Computed values

When gallium-site antimony in beta-gallium(II) sulfide (1 of 16 replaced) is calculated with evGW0@PBEsol, the computed maximum gap around the Fermi energy is 1.557 eV and the computed highest occupied to lowest unoccupied eigenvalue gap is 1.557 eV. Measurements on undoped GaS (P63/mmc) find a band gap of 2.5 eV.

We ran PBEsol+U on chromium-site vanadium (site 2 of 2) in ScAgCr2O8 (space group #119) (1 of 6 replaced) and found that its computed maximum gap around the Fermi energy is 1.018 eV and its computed highest occupied to lowest unoccupied eigenvalue gap is 0.000 eV.

When Lu substituting for Y in SrY2O4 (space group Fd-3m) (1 in 8) is calculated with r²SCANh, the computed maximum gap around the Fermi energy is 5.016 eV and the computed highest occupied to lowest unoccupied eigenvalue gap is 5.016 eV. As measured, undoped SrY2O4 (Pnma) has a band gap of 6.1 eV (vacuum-ultraviolet reflectance).

We ran RS-DDH on a neutral vacant oxygen site in FrSbO3 (space group #2) (supercell of 30 atoms) and found that its computed maximum gap around the Fermi energy is 3.792 eV and its computed highest occupied to lowest unoccupied eigenvalue gap is 3.792 eV.

We ran r²SCAN+rVV10 on silicon-site chromium in chalcopyrite magnesium silicon arsenide (1 of 16 replaced) and found that its computed maximum gap around the Fermi energy is 0.902 eV and its computed highest occupied to lowest unoccupied eigenvalue gap is 0.902 eV. In the lab, undoped MgSiAs2 (I-42d) shows an optical gap of 1.83 eV (at an unstated temperature).

When M-type lutetium tantalate (space group #15) is calculated with BEEF-vdW, the computed maximum gap around the Fermi energy is 4.214 eV and the computed highest occupied to lowest unoccupied eigenvalue gap is 4.214 eV.

We ran GW (G₀W₀@r²SCAN) on B6P5As (space group #8) and found that its computed maximum gap around the Fermi energy is 1.867 eV and its computed highest occupied to lowest unoccupied eigenvalue gap is 1.867 eV.

When M'-gadolinium tantalate is calculated with HSE, the computed maximum gap around the Fermi energy is 5.680 eV, the computed highest occupied to lowest unoccupied eigenvalue gap is 5.680 eV and the maximum atom-resolved spin moment is 6.936 μB.

We ran HSE on a neutral F vacancy in LiF2H (space group R-3m) (32-atom cell) and found that its computed maximum gap around the Fermi energy is 4.323 eV, its computed highest occupied to lowest unoccupied eigenvalue gap is 4.323 eV, its net spin magnetic moment per cell is 1 μB and its maximum atom-resolved spin moment is 0.328 μB.

We ran HSE on Ga substituting for Ge (site 4 of 6) in SnGe3Si (space group Cm) (1 in 18) and found that its computed maximum gap around the Fermi energy is 0.568 eV and its computed highest occupied to lowest unoccupied eigenvalue gap is 0.000 eV.

When oxygen-site sulfur (next to 1 B and 1 P) in stillwellite-type barium borophosphate (1 of 15 replaced) is calculated with HSE, the computed maximum gap around the Fermi energy is 7.004 eV and the computed highest occupied to lowest unoccupied eigenvalue gap is 7.004 eV.

We ran GGA-PBEsol on boron-site indium in low-pressure magnesium boron nitride (1 of 8 replaced) and found that its computed maximum gap around the Fermi energy is 1.159 eV and its computed highest occupied to lowest unoccupied eigenvalue gap is 1.159 eV.

When Cl substituting for O (site 2 of 4) in KIO3 (space group R3) (1 in 24) is calculated with rMGGAC (remark: doubtful: the k-mesh, or the interpolation on it, may be too coarse), the computed maximum gap around the Fermi energy is 1.972 eV. Experimentally, undoped KIO3 (P1) has an optical gap of 4.02 eV (single crystal, 298 K, optical absorption edge).

When potassium-site rubidium in KCuC2 (space group #131) (1 of 8 replaced) is calculated with RS-DDH, the computed maximum gap around the Fermi energy is 3.854 eV and the computed highest occupied to lowest unoccupied eigenvalue gap is 3.854 eV.

We ran HSE on S substituting for Se in Sr3Sc2Cu2O5Se2 (space group I4/mmm) (1 in 4) and found that its computed maximum gap around the Fermi energy is 2.884 eV and its computed highest occupied to lowest unoccupied eigenvalue gap is 2.884 eV. Measurements on undoped Sr3Sc2Cu2O5Se2 (I4/mmm) find a band gap of 2.9 eV.

When boron-site manganese in chalcopyrite CuBS2 (1 of 8 replaced) is calculated with r²SCAN+rVV10, the computed maximum gap around the Fermi energy is 1.331 eV and the computed highest occupied to lowest unoccupied eigenvalue gap is 0.000 eV. In experiments on CuBS2 (I-42d), the optical gap is 3.61 eV (at an unstated temperature, by diffuse reflectance, on a powder).